Crystal; Space group; System; observed; Method; Remark; Result
rhombohedral Ba₂BiSbO₆; -; -; volume = 15.66 Å³/atom (diffraction); r2SCAN meta-GGA; -; cell volume per atom 15.7 Å³/atom
Bi₃SbSe₂Te₄; R3m, No. 160; -1.5% [11̄00] uniaxial strain; -; PET-OMat-S+D3(BJ) (machine-learned potential); without LO-TO splitting; highest-frequency Γ mode without LO–TO splitting 171 cm⁻¹
ordered In₀.₂Ga₀.₄Al₀.₄As; I4̄m2, No. 119; +3% strain along [110], no Poisson relaxation; -; SevenNet-0 (machine-learned potential); -; "E_strain 5.421 meV/atom; applied uniaxial stress (σ > 0 for tension) 2.302 GPa"
ZrSiC₂; P3m1, No. 156; at 7.5 GPa; -; DSH; -; calculated Eg 1.31 eV
ordered CuIn₀.₅Ga₀.₅O₂; P2/m, No. 10; -; -; HLE17; -; electron effective mass 0.42 m₀
MgMoIr2; P4/mmm; -; -; DFT (PBEsol); doubtful; "phonon-limited basal-plane resistivity at room temperature 12.99 uOhm cm; phonon resistivity ρph parallel to c at room temperature 9.743 uOhm cm; λep 0.597; electronic mean free path ℓ at room temperature 9.136 nm"
Rb₂LiBi; Cmcm, No. 63; (001)-plane biaxial strain: -1%; -; HSE06 hybrid DFT; -; "calculated minimum direct energy gap 1.025 eV; E_strain 0.623 meV/atom; average in-plane normal stress (+ tensile, − compressive) -0.243 GPa"
MgZrIrIn; F4̄3m, No. 216; (001)-plane biaxial strain: +3%; -; PET-OMat-S (machine-learned potential); without LO-TO splitting; highest-frequency Γ mode without LO–TO splitting 275 cm⁻¹
Ge₇C; Amm2, No. 38; (001)-plane biaxial strain: +0.8%; -; r2SCAN meta-GGA; -; min. optical phonon freq. at Γ (imag. as negative) 62.61 cm⁻¹
Ca2CN2BrI; Cm; -; -; r2SCAN meta-GGA; -; formation energy from the elements -1.54 eV per atom
RhCu₂Al; P4mm, No. 99; -; -; DFT (PBEsol); -; bulk resistivity at room temperature 10.9 uOhm cm
TlHF2; R-3m; -1% uniaxial strain along [0001]; -; DFT (PBEsol); -; calculated Eg 3.70 eV
Ge₁₃C; I4̄m2, No. 119; (001)-plane biaxial strain: -2%; -; AM05; -; calculated Eg 0.00 eV
ZrIr₂Li; P4/mmm, No. 123; fixed ZrIr₂Zn cell; -; vdW-DF3-opt1; -; density of electronic states g(E) within roughly 0.2 eV on either side of the Fermi level 0.574 states/eV per atom
ordered Ca₅Mg₀.₅Cd₀.₅; I4/mmm, No. 139; -; -; revTPSS; -; density of electronic states g(E) within roughly 0.4 eV on either side of the Fermi level 1.027 states/eV per atom
ordered K₀.₅Na₀.₅ZnSb; P3̄m1, No. 164; -; -; DFT-LDA; -; calculated minimum direct energy gap 0.482 eV
moissanite-6H (SiC); -; (0001)-plane biaxial strain: +0.8%; unstrained SiC (6-layer polytype, P63mc): volume = 10.36 Å³/atom (diffraction); PET-OMat-S (machine-learned potential); -; cell volume per atom 10.6 Å³/atom
InScCu2O2Te2; P4mm; -; -; DFT (PBEsol); -; cell volume per atom 17.3 Å³/atom
FrScTe₂; P6₃/mmc, No. 194; -; -; DFT (PBEsol); -; "elastic stiffness coefficient c13 20.93 GPa; elastic stiffness coefficient c33 66.76 GPa; elastic stiffness coefficient c44 21.03 GPa; isotropic Poisson ratio (VRH) 0.260; longitudinal acoustic velocity (polycrystalline average) 3.022 km/s; S-wave velocity of the polycrystalline material 1.720 km/s"
InSnSb; P6₃mc, No. 186; -; -; mBEEF; -; calculated Eg 0.00 eV
TaCuGa2; P4/mmm; -; -; PET-OMAD-S (machine-learned potential); without LO-TO splitting; highest-frequency Γ mode without LO–TO splitting 226 cm⁻¹
ordered Cs₀.₅Rb₀.₅GaS₂; C2, No. 5; -; -; r²SCAN+SOC; doubtful; electron effective mass 0.33 m₀
Ag8SF6; R-3; +1% biaxial strain in the (10-10) plane; -; DFT (PBEsol); without LO-TO splitting; highest-frequency Γ mode without LO–TO splitting 368 cm⁻¹
ZrCu₂Zn; Fm3̄m, No. 225; -; -; PET-OMAD-S (machine-learned potential); -; min. optical phonon freq. at Γ (imag. as negative) 134.3 cm⁻¹
SrCaCuGa; Amm2, No. 38; fixed SrCaPdGa cell; -; SCAN; -; calculated Eg 0.00 eV
Al5AsSb4; Imm2; at 0.5 GPa; -; HLE16; -; calculated Eg 1.31 eV
ordered Mg₀.₅Zn₀.₅S₀.₅Se₀.₅; R3m, No. 160; (101̄0)-plane biaxial strain: +3%; -; r2SCAN meta-GGA; -; "a 3.957 Å; cell length c 40.56 Å; theoretical density 3.543 g/cm³; mean nearest-neighbor separation 2.440 Å; distance from selenium to the closest atom in its first coordination shell 2.465 Å; longest Se bond length in the first coordination shell 2.638 Å"
Na₂InSbI₆; R3, No. 146; -; -; DFT (PBEsol); -; B0 14 GPa
RuW3O8; Immm; -; -; HSE06 hybrid DFT; -; formation energy from the elements -1.69 eV per atom
AgPbSeF; P4/nmm, No. 129; (001)-plane biaxial strain: -1%; -; DFT (PBEsol); -; static εr 58.0
ZnB₂GeO₆; R3̄, No. 148; -; -; TM; -; electron effective mass 0.56 m₀
MgZn4S5; R-3m; -; -; r2SCAN meta-GGA; -; cell volume per atom 16.5 Å³/atom